First-principles data

Calculations on CaBiI (Cmcm) with r²SCAN+rVV10 yield a volume per atom of 36.5 Å³ per atom. Calculations on Mg2PBr (P3m1) with r²SCAN+rVV10 yield a volume per atom of 22.8 Å³ per atom. Calculations on BaNiSi (Pnma) with r²SCAN+rVV10 yield a volume per atom of 24.2 Å³ per atom. Calculations on Na2Sr2Hg (P4/mmm) with DFT (PBEsol) yield a volume per atom of 36.8 Å³ per atom. Calculations on KNaO (P4/nmm) with r²SCAN+rVV10 yield a volume per atom of 15.9 Å³ per atom. With r²SCAN+rVV10, we obtain for Cs2Zr3O7 (P-1) a volume per atom of 18.6 Å³ per atom. As measured, KAsF6 (R-3) has a volume of 14.17 Å³/atom (291 K, diffraction). Calculations on KAsF6 (R3m) with r²SCAN+rVV10 yield a volume per atom of 16.1 Å³ per atom. Calculations on Ti3ZnN (Pm-3m) with DFT (PBEsol) yield a volume per atom of 13.4 Å³ per atom. Calculations on SrCaNF (R3m) with r2SCAN meta-GGA yield a volume per atom of 17.1 Å³ per atom. Experimentally, CuTe2Cl (P21/c) has a volume of 27.39 Å³/atom (diffraction). With r²SCAN+rVV10, we obtain for CuTe2Cl (P21/c) a volume per atom of 27.2 Å³ per atom. Calculations on ThNi4Zn (P-6m2) with DFT (PBEsol) yield a volume per atom of 14.0 Å³ per atom. With r²SCAN+rVV10, we obtain for Cs2HgS2 (I4/mmm) a volume per atom of 41.8 Å³ per atom. Calculations on CsRbS (Pnma) with r²SCAN+rVV10 yield a volume per atom of 36.3 Å³ per atom. With r2SCAN meta-GGA, we obtain for ScMoB2 (Pnma) a volume per atom of 12.0 Å³ per atom. Calculations on CuZrTe2 (Pm) with r²SCAN+rVV10 yield a volume per atom of 25.1 Å³ per atom. Calculations on Ba2SiTe4 (P21/m) with r²SCAN+rVV10 yield a volume per atom of 37.1 Å³ per atom. With optB86b-vdW, we obtain for SnI2Cl6 (C2/m) a volume per atom of 31.7 Å³ per atom. Calculations on RbAuI2Br2 (P21/c) with r²SCAN+rVV10 yield a volume per atom of 35.7 Å³ per atom. Calculations on CsRhPd2Sb2 (P-3m1) with DFT (PBEsol) yield a volume per atom of 24.7 Å³ per atom. With r2SCAN meta-GGA, we obtain for RbTaAs2 (I-42d) a volume per atom of 35.6 Å³ per atom. Calculations on CaGe4Sb3Te2 (R-3m) with r2SCAN meta-GGA yield a volume per atom of 26.2 Å³ per atom. With r²SCAN+rVV10, we obtain for CsSnBr2Cl (Pmc21) a volume per atom of 36.5 Å³ per atom. With r2SCAN meta-GGA, we obtain for RhBe2Zn (Fm-3m) a volume per atom of 10.6 Å³ per atom. With r²SCAN+rVV10, we obtain for Ca2NI (R-3m) a volume per atom of 22.4 Å³ per atom. As measured, WSb2O6 (P-1) has a volume of 14.04 Å³/atom (295 K, diffraction). With r2SCAN meta-GGA, we obtain for WSb2O6 (P21) a volume per atom of 14.3 Å³ per atom. Measurements on KNaTe (Pnma) find a volume of 33.78 Å³/atom (diffraction). Calculations on KNaTe (P63mc) with r2SCAN meta-GGA yield a volume per atom of 33.2 Å³ per atom. Calculations on Ti5Si3C (P63/mcm) with r2SCAN meta-GGA yield a volume per atom of 13.8 Å³ per atom. With r2SCAN meta-GGA, we obtain for Zr11Ga5 (Amm2) a volume per atom of 20.7 Å³ per atom. When Bi13O20 (I23) is measured, the volume is 16.32 Å³/atom (diffraction). Calculations on Bi13O20 (P23) (spin-unpolarized) with r²SCAN+rVV10 yield a volume per atom of 16.2 Å³ per atom. With r²SCAN+U, we obtain for Li7Mn2O2F7 (I4/mmm) a volume per atom of 9.0 Å³ per atom. Calculations on NaSn4 (I4/m) with r2SCAN meta-GGA yield a volume per atom of 28.3 Å³ per atom. Calculations on Rb2ZnH4 (Pnma) with r2SCAN meta-GGA yield a volume per atom of 18.4 Å³ per atom.